First-principles data

1. LaFeO3 (Pm-3m, cubic), P = 3 GPa: DFT-PBEsol magnetization M 0.6 μ_B/atom; vs observed: LaFeO3 (orthorhombic perovskite, Pnma) at ambient pressure: saturation moment per atom 0.0088 μB (single crystal, in a saturating field, weak ferromagnetic moment of canted antiferromagnet)
2. BeSc2P2S (P-6m2, hexagonal): rSCAN harmonic average of the effective mass of holes over crystal directions 0.427 m0
3. BaMn2Ge2O8 (P-1, triclinic): DFT (r2SCAN) magnetization M 0.6 μ_B/atom
4. GdCu2P2 (P4/nmm): PBE+U a-axis length 4.141 Å, c lattice constant 9.385 Å
5. In2AlPAs2 (Cm, monoclinic), P = 8 GPa: GW (G0W0@PBEsol) calculated direct band gap 1.760 eV
6. CuAl (Pm-3m, cubic): SevenNet-0 (machine-learned potential) C11 56.44 GPa, C12 109.8 GPa, C44 22.50 GPa
7. cubic BaZrO3: SevenNet-0 (machine-learned potential) (remark: without LO-TO splitting) highest phonon wavenumber at q = 0 (without LO–TO splitting) 472 1/cm; vs observed: highest zone-centre phonon 516 cm⁻¹ (cubic perovskite, single crystal, infrared reflectivity with Kramers-Kronig analysis)
8. BaAuTeF (P4/nmm, tetragonal): DFT (LDA) (remark: without LO-TO splitting) highest phonon wavenumber at q = 0 (without LO–TO splitting) 238 1/cm
9. HfScAuGa (F-43m, cubic): DFT (r2SCAN) average DOS within approximately ±0.2 eV of the Fermi level 1.165 states/eV per atom, mean carrier speed at the Fermi energy 2.334 10⁵ m/s
10. LaScTa2O8 (Cm): DFT (r2SCAN) calculated direct band gap 4.248 eV
11. inverse Heusler Mn2CoSi: DFT-PBEsol magnetization M 0.7 μ_B/atom
12. ordered ZnSe0.25S0.75 (P-43m, cubic): DFT-PBEsol (remark: doubtful: two programs disagree under PBEsol) zero-frequency electronic refractive index (directional average) 2.527